Computed values

ordered Mg0.5Cd0.5Te in P-4m2, No. 115, biaxial ε∥ = +2.4%, (001) plane; r²SCANh; calculated band gap: 2.35 eV
CaThIBr5 in P1, No. 1; HSE06+D3(BJ); calculated band gap: 4.22 eV
NaPN2 in I-42d, on the lattice of CuPN2; hybrid DFT (HSE06); calculated band gap: 5.64 eV
BAl6P6As in R3m; revPBE0; calculated band gap: 2.12 eV
CsRbSr2Bi2 in P4mm; DFT-LDA; calculated band gap: 0.70 eV
ScCd2BiO6 in R3, No. 146, at the lattice parameters of ScZn2BiO6; r²SCAN+D3(BJ)-ATM; calculated band gap: 2.33 eV
ZnHg6Te7 in R3m, No. 160; HISS; calculated band gap: 0.44 eV
Ga4PAsSb2 in Pmm2, No. 25, -0.75% [010] uniaxial strain; hybrid DFT (HSE06); calculated band gap: 0.69 eV
InAl3P2SbAs in Amm2, No. 38; r²SCAN0; calculated band gap: 1.42 eV
MoSSe in Cm, No. 8; r²SCAN+D3(BJ); calculated band gap: 0.98 eV; vs experiment: MoSSe (P3m1): optical gap = 1.68 eV (film, 1 layer, photoluminescence)
3R-tungsten(IV) sulfide in R3m, No. 160; mTASK; calculated band gap: 1.43 eV; vs experiment: optical gap = 2.07 eV (3R)
CsGeFBr2 in P21/m, No. 11; DFT (r2SCAN); calculated band gap: 3.24 eV
ordered Cd0.5Zn0.5S in Pmc21, No. 26; GW (G₀W₀@r²SCAN); calculated band gap: 2.76 eV
Ni5AuSn6 in R-3, No. 148, biaxial ε∥ = -1.5%, (0001) plane; vdW-DF-cx; calculated band gap: 0.00 eV
Pb3Zr2TiO9 in P3m1; M06-SX; calculated band gap: 4.33 eV
CaCu2SiS2Se2 in Fmm2, No. 42; B3PW91; calculated band gap: 2.83 eV